HSE06 hybrid DFT run on ZnGe(SO4)3 in R3c finished: calculated minimum direct energy gap = 4.95 eV
r2SCAN meta-GGA run on RaGa2O4 in P6_3 finished: Λ50 at 300 K (phonon BTE, r2SCAN) = 18.6 nm, Γ_4ph/Γ_total of heat-carrying phonons at 300 K (r2SCAN, BTE) = 16.3 %
anisotropic Eliashberg theory in r²SCAN run on TiNb5C5 in Cm, spin-orbit: if heavy finished: Tc (anisotropic Eliashberg, r2SCAN, any SOC correction included) = 0.5 K
r2SCAN meta-GGA run on (100) TcZnSn4 surface in I4/mcm finished: surface formation energy = 0.98 J/m²
r2SCAN meta-GGA run on (110) magnesium metavanadate surface in P-1 finished: surface formation energy = 0.50 J/m²
r2SCAN meta-GGA run on (113) Co8Pt3 surface in C2/m finished: surface formation energy = 1.93 J/m²
r2SCAN meta-GGA run on Sr2LaNbO6 in P2_1/c finished: shear modulus of elasticity = 58 GPa, elastic modulus = 151 GPa
r2SCAN meta-GGA run on Ga2SnTe in I-42d finished: ΔHf = -0.19 eV/atom
r²SCAN+rVV10 run on LiZr3In4 in P4/mmm finished: magnetization M = 0.00 μB/atom
harmonic phonons (r²SCAN+U, with PBEsol+U's Born charges) run on manganese(II) titanate in Pnma finished: lowest q = 0 optical phonon wavenumber at the r2SCAN+U level (negative for an unstable mode) = -72 cm^-1, max. phonon frequency at q = 0 (r2SCAN+U, without NAC) = 775 cm^-1, lowest phonon frequency at cell-doubling wave vectors (r2SCAN+U, negative if imaginary) = 42 cm^-1, imaginary soft-mode frequency from r2SCAN with a Hubbard U correction (most negative value, 0 if none) = -72 cm^-1, maximum phonon frequency (r2SCAN+U) = 775 cm^-1; vs experiment: MnTiO3 (ilmenite, R-3): highest zone-centre phonon = 684 cm⁻¹ (ceramic, 300 K, Raman spectroscopy)
r2SCAN meta-GGA run on (121) Na3CuO2 surface in Ibam finished: surface formation energy = 0.64 J/m²
r2SCAN meta-GGA run on thiospinel CuZr2S4 finished: magnetization M = 0.00 μB/atom
r2SCAN meta-GGA run on CuAs in P6_3/mmc finished: r2SCAN pairing gap variation over the Fermi surface, with spin-orbit correction if any = 38 %, clean-limit London penetration depth (r2SCAN, with any spin-orbit correction) = 35 nm, ξ_clean (r²SCAN, incl. spin-orbit coupling correction, if any) = 130 nm, electron–phonon coupling constant times mean square phonon energy (r2SCAN, including any spin–orbit correction) = 147 meV², r2SCAN logarithmically averaged phonon energy ħω_log, with the spin-orbit coupling correction if any = 10.9 meV
DFT (PBEsol) run on C15 CaNi2 in Fd-3m finished: full-QHA αV/3 at 300 K (PBEsol) = 14.6 ppm/K, fraction of the positive contribution to thermal expansion canceled by modes with negative Grüneisen parameters at 300 K (PBEsol) = 0.00 %
a photodiode's simulation (drift-diffusion, with HSE06's gap and carriers and r²SCAN+rVV10's spectrum) run on 2H-WSe2 in P63/mmc finished: bandwidth × quantum efficiency = 0.00 GHz
r²SCAN with independent particles and G0W0's gap run on tetradymite-type Sb2Te2Se finished: theoretical maximum solar cell efficiency for a film 100 nm thick = 6.5 %